DFT results

Within DFT-PBE, K8Se3S in Pm-3m, cubic is found to have a cell volume per atom of 37.8 A^3/atom.

Sb substituting for Se (site 1 of 3) in HfSnSSe3 in P3m1 (1 in 12) was studied in MACE-MPA-0+D3(BJ) (machine-learned potential), where its energy of substitution equals 2.16 eV.

Within DFT-PBE, PdPtF6 in R-3 is found to have an a-axis lattice constant of 5.265 Å, a c of 14.41 Å, a density ρ of 5.985 g/cm³, a mean nearest-neighbour distance of 2.011 Å and a minimum interatomic distance of 1.993 Å. When it is measured, a = 5.038, c = 14.316 Å (single crystal, X-ray diffraction).

Within RPBE, a 2D sheet of hafnium pentatelluride (remark: doubtful: the k-points may have missed a band edge, or a crossing of bands) is found to have a valence band maximum below the vacuum level of 4.43 eV.

Within DFT-r2SCAN, the (110) face of zinc-blende gallium bismuthide (13.4 Å film) (remark: doubtful: the gap is so narrow that the bands may be crossed or inverted) is found to have a calculated min. direct gap of 0.047 eV.

Within DFT-PBE, the (11-20) face of BiLaS3 in P3m1, trigonal (6.9 Å film) is found to have a mean nearest-neighbour distance of 2.640 Å, an extent of the slab's atomic coordinates along the surface normal of 5.513 Å and a minimum interatomic distance of 2.501 Å.

Within DFT-PBEsol, hafnium germanate in P21/c, monoclinic is found to have a cell volume per atom of 10.8 A^3/atom. As measured, HfGeO4 (I41/a) has a volume of 10.34 Å³/atom (diffraction).

Within DFT-HSE06, AlCsSO in Imma, orthorhombic is found to have a calculated band gap Eg of 4.14 eV.

Within DFT-PBEsol, the (11-20) face of delafossite silver aluminate in R-3m, rhombohedral (7.3 Å film) (remark: doubtful: it includes the strain energy of another functional's geometry) is found to have a surface energy per unit area of 1.44 J/m2.

InAg in C2/m, monoclinic was studied in DFT-r2SCAN, where its ΔHf equals 0.01 eV atom⁻¹.

Within DFT-PBEsol, the (11-20) face of tantalum phosphide in P-6m2, hexagonal (6.6 Å film) is found to have a DOS near EF (about ±0.2 eV) of 0.549 states/eV per atom.

PtNiSi2 in P4mm was studied in DFT-PBE (remark: doubtful: it includes the strain energy of another functional's geometry), where its ΔHf equals -0.46 eV atom⁻¹.

Within DFT-PBEsol, the (001) face of orthorhombic indium monosulfide in Pnnm, orthorhombic (3.9 Å film) is found to have a valence band maximum below the vacuum level of 5.57 eV.

Within MACE-MPA-0 (machine-learned potential), Al incorporated on the Ga sublattice (Al(Ga)) in GaAg3 in Pm-3m, cubic (1 in 8) is found to have an energy of substitution of -0.13 eV.

The (110) face of CoPtFeMn in P4mm, tetragonal (4.1 Å film) was studied in DFT-PBE, where its work function φ equals 4.71 eV.

Within DFT-r2SCAN, ZrScAg3Hg3 in Pm is found to have a density ρ of 11.08 g/cm³, a mean nearest-neighbour distance of 2.913 Å, an a-axis lattice constant of 6.077 Å, a unit cell dimension b of 4.702 Å, a c of 6.108 Å and a ∠(a, c) of the conventional cell of 114.3 degrees.

Within DFT-PBE, a neutral Pd vacancy in PdSe2 in Pa-3 (24-atom cell) is found to have a mean outward relaxation of the nearest neighbours around the defect of 0.039 Å and a maximum host-atom displacement of 0.069 Å.

Sr incorporated on the Ca sublattice (Sr(Ca)) in calcium diazenide in I4/mmm, tetragonal (1 in 8) was studied in DFT-PBEsol, where its energy of substitution equals 0.22 eV.

Within DFT-r2SCAN, F incorporated on the O sublattice (F(O)) (3-fold site) in Ti2CaBaO6 in Amm2, orthorhombic (1 in 18) (remark: doubtful: it includes the strain energy of another functional's geometry) is found to have an energy of substitution of -0.36 eV.

Within PET-OMat-S (machine-learned potential), VMoCo2Si2 in Pmn21 is found to have a ΔHf of -0.55 eV atom⁻¹.

The (001) surface of Ru2Pt in Immm (8.3 Å film) was studied in r2SCAN+D3(BJ)-ATM, where its DOS near EF (about ±0.2 eV) equals 1.658 states/eV per atom.

A neutral Sb vacancy in Y3Au3Sb4 in I-43d (40-atom cell) was studied in DFT-PBEsol (remark: doubtful: the moment doesn't fit the electron count, so bands are partly filled on this k-mesh), where its M_tot per cell equals 0.873 μB and its largest atomic spin magnetic moment equals 0.038 μB.

Within vdW-DF-cx, Hf incorporated on the Ti sublattice (Hf(Ti)) in L12 Pd3Ti (1 in 8) is found to have a DOS near EF (about ±0.4 eV) of 0.353 states/eV per atom.

β-silicon nitride in P63/m, hexagonal was studied in DFT-PBE, where its calculated band gap Eg equals 4.25 eV. Experimentally, Si3N4 (amorphous) has a band gap of 5.0 eV (298 K).

Al2PAs in R3m was studied in revPBE (remark: doubtful: it includes the strain energy of another functional's geometry), where its ΔHf equals -0.55 eV atom⁻¹.

FePt4Ni3 in P-4m2 was studied in DFT (LDA), where its a-axis lattice constant equals 3.683 Å and its c equals 7.519 Å.

A 2D sheet of ZrHfSe4 in C2/m, monoclinic (2 layers) was studied in DFT-HSE06, where its electron affinity (EA) equals 4.98 eV.

Ti incorporated on the Ta sublattice (Ti(Ta)) in TaSi4C5 in P3m1, trigonal (1 in 4) was studied in DFT-PBEsol, where its DOS near EF (about ±0.4 eV) equals 0.190 states/eV per atom, its spin polarization around the Fermi energy equals 4.74 %, its M_tot per cell equals 1.02 μB and its largest atomic spin magnetic moment equals 0.201 μB.

Within PBE0@PBE, Li3PS4 in I-42m is found to have a calculated min. direct gap of 4.791 eV.

Within DFT-HSE06, P incorporated on the S sublattice (P(S)) in β-sodium disulfide (1 in 16) is found to have a calculated width of the largest electronic gap close to EF of 1.154 eV, a calculated HOMO-LUMO gap of 0.000 eV, a M_tot per cell of 1 μB and a largest atomic spin magnetic moment of 0.288 μB.

The (110) face of cristobalite-like germanium diselenide in I-42d, tetragonal (10.2 Å film) was studied in DFT (LDA) (remark: doubtful: it includes the strain energy of another functional's geometry), where its surface energy per unit area equals 0.62 J/m2.

Within DFT-PBEsol, the (110) face of thorium digermanide in I41/amd, tetragonal (4.3 Å film) is found to have a surface energy per unit area of 1.10 J/m2.